orthorhombic W2GeSiO8 in Pmmm, +6.75% shear strain between [001] and [100] by PBEsol -> density of states within about 0.4 eV of the Fermi level 0.332 states/eV per atom
GaN in P63/mmc, at 6 GPa by LDA -> volume 13 Å³/atom; vs measured: GaN (P63mc) at ambient pressure: volume = 11.52 Å³/atom (diffraction)
W5Co3Pt2 in P4/mmm by PBE -> lattice constant a 2.699 Å, lattice constant c 19.38 Å, density 17.48 g/cm³, mean distance to the nearest neighbour 2.642 Å, shortest distance from Co to its first shell of neighbours 2.599 Å, longest distance from Co to its first shell of neighbours 2.699 Å
wurtzite AlAs in P6_3mc by r2SCAN -> volume 23 Å³/atom; vs measured: AlAs (F-43m): volume = 22.67 Å³/atom (diffraction)
YAlS3 in R32 by PBE (remark: doubtful: it includes the strain energy of another functional's geometry) -> formation energy -1.5 eV/atom
orthorhombic LaScO3 in Pnma by PW91 -> volume 14 Å³/atom; vs measured: volume = 13.31 Å³/atom (diffraction)
K2Sb2TiS6 in P-3 by PBEsol (remark: without LO-TO splitting) -> highest zone-center phonon frequency 310 cm-1
Pb3S2Te in I4/mmm, -1.5% uniaxial strain along [001], other dimensions held by r²SCAN+rVV10 -> energy relative to the unstrained cell 2.906 meV/atom, uniaxial stress, positive in tension -2.212 GPa
CdZn2O3 in Cmc21, -1% biaxial strain in the (001) plane by MACE-MPA-0 (machine-learned potential) -> energy relative to the unstrained cell 1.418 meV/atom, mean in-plane stress, positive in tension -1.663 GPa
tetragonal Ge3Si in P-4m2, -3% biaxial strain in the (100) plane, other dimensions held by HSEsol (remark: doubtful: the step to a band edge, which was taken from another method's bands, may not hold here) -> calculated smallest direct gap 0.699 eV
monoclinic Ge2Sb2Se5 in Cm by r2SCAN -> formation energy -0.2 eV/atom
willemite-II Si3N4 by PBE (remark: doubtful: it includes the strain energy of another functional's geometry) -> energy relative to the P63/m structure 99.31 meV/atom
hexagonal ScIn2Bi2As in P-6m2 by PBE+D3(BJ) -> formation energy -0.1 eV/atom
MgZnO2 in Pmc21, +3% uniaxial strain along [100] by r2SCAN -> lowest optical phonon at the zone centre (negative if imaginary) 105.3 cm⁻¹, mean electronic relative permittivity 3.409, long-wavelength refractive index (mean over directions) 1.846
rhombohedral InGa2AlSe6 in R3, -1% uniaxial strain along [0001] by PBEsol -> energy relative to the unstrained cell 0.695 meV/atom, uniaxial stress, positive in tension -0.936 GPa
rock-salt SnTe in Fm-3m by PBE -> volume 33 Å³/atom; vs measured: volume = 31.45 Å³/atom (diffraction)
orthorhombic TiGaSb in Fdd2 by PBEsol -> density of states within about 0.2 eV of the Fermi level 0.387 states/eV per atom
rhombohedral Zn2SeTe in R3m, +2% uniaxial strain along [0001] by PBEsol -> volume 25 Å³/atom
In8P7As in Cm, -1% biaxial strain in the (010) plane by PBE -> mean electron effective mass 0.03 m_e
ferroelectric LiNbO3, started as R3c by PBEsol (remark: doubtful: it includes the strain energy of another functional's geometry) -> energy relative to the R-3c structure -32.91 meV/atom
NiAs-type CrTe in P63/mmc, +2.4% biaxial strain in the (11-20) plane by r2SCAN -> volume 24 Å³/atom; vs measured: unstrained CrTe (P63/mmc): volume = 21.31 Å³/atom (diffraction)
cubic V2ReRu in Fm-3m by PET-OMat-S (machine-learned potential) -> volume 14 Å³/atom
tetragonal HfVO4 in P4/mmm by PBEsol -> density of states within about 0.2 eV of the Fermi level 0.386 states/eV per atom, spin polarisation near the Fermi level 100 %, largest spin moment on one atom 1.078 μB
B2 WMo in Pm-3m, -4.5% uniaxial strain along [111], other dimensions held by EAM (force field) (remark: without LO-TO splitting) -> highest zone-center phonon frequency 252 cm-1
monoclinic ScAlN2 in Cm, +3% uniaxial strain along [001] by LAK -> calculated smallest direct gap 3.753 eV
hexagonal MoN in P6_3/mmc by PBE -> density of states within about 0.2 eV of the Fermi level 0.400 states/eV per atom
half-Heusler LuNiSb in F-43m by r2SCAN -> hole mass (harmonic mean over directions) 0.211 m_e; vs measured: hole mass = 1.2 m_e (300 K, density-of-states mass)
B2 ZrRh by PBE -> volume 18 Å³/atom; vs measured: volume = 17.89 Å³/atom (diffraction)
cubic LiZnP in F-43m by PBE -> volume 16 Å³/atom; vs measured: volume = 16.08 Å³/atom (diffraction)
tetragonal In4PAsSb2 in I-4 by MACE-MPA-0 (machine-learned potential) -> elastic constant C44 26.75 GPa, Poisson's ratio (Hill average) 0.323, Vickers hardness (empirical estimate) 2.785 GPa, longitudinal speed of sound in a polycrystal 3.651 km/s, transverse speed of sound in a polycrystal 1.867 km/s, elastic Debye temperature 196.7 K
orthorhombic Rb2GeSnIBr5 in Pmmm by revPBE+D3(BJ) -> formation energy -1.4 eV/atom
TiSe in Pnma by PBEsol -> density of states within about 0.2 eV of the Fermi level 0.544 states/eV per atom